DFT results

In the lab, RbY(TeO3)2 (Pnma) shows a volume of 17.90 Å³/atom (298 K, diffraction). We ran DFT (r2SCAN) on RbY(TeO3)2 (space group P2_1/c) and found that its V/N is 18.3 Å³/atom.
When LaCoIn5 (space group P4/mmm) is calculated with DFT (PBE), the V/N is 24.0 Å³/atom.
We ran rev-vdW-DF2 on NaAgWSe4 (space group I222) and found that its V/N is 28.4 Å³/atom.
In the lab, SrO2 (I4/mmm) shows a volume of 13.76 Å³/atom (diffraction). We ran r2SCAN+rVV10 on SrO2 (strontium peroxide) (space group I4/mmm) and found that its V/N is 13.7 Å³/atom.
We ran r2SCAN+D4 on CdGa2Ge2Te2I2 (space group P-3m1) and found that its V/N is 30.6 Å³/atom.
We ran r2SCAN+rVV10 on BiSb2AsO6 (space group P21) and found that its V/N is 16.3 Å³/atom.
When MoTcZn (space group C2/m) (spin polarisation off) is calculated with DFT (r2SCAN), the V/N is 14.8 Å³/atom.
We ran DFT (r2SCAN) on K3Pd4Ag6Au5 (space group P6/mmm) and found that its V/N is 20.8 Å³/atom.
When NiSi3P4 (I-42m) is measured, the volume is 17.22 Å³/atom (diffraction). We ran DFT (r2SCAN) on NiSi3P4 (space group P-43m) and found that its V/N is 17.3 Å³/atom.
When KAlHF3 (space group Cm) is calculated with r2SCAN+rVV10, the V/N is 13.2 Å³/atom.
We ran DFT (r2SCAN) on Cs2Nb3Sn5Br (space group P-3m1) and found that its V/N is 40.4 Å³/atom.
When Ba3SrSn3Si (space group Pmm2) is calculated with DFT (PBEsol), the V/N is 35.2 Å³/atom.
When Cs[B(OH)3]Cl (space group P3) is calculated with DFT (r2SCAN), the V/N is 16.6 Å³/atom.
When Ra3GeO (space group Pnma) is calculated with r2SCAN+rVV10, the V/N is 33.6 Å³/atom.
When Cu2MnSb (space group R-3m) is calculated with DFT (r2SCAN), the V/N is 15.9 Å³/atom.
We ran DFT (PBEsol) on Ba2BiPtO6 (space group Fm-3m) and found that its V/N is 15.0 Å³/atom.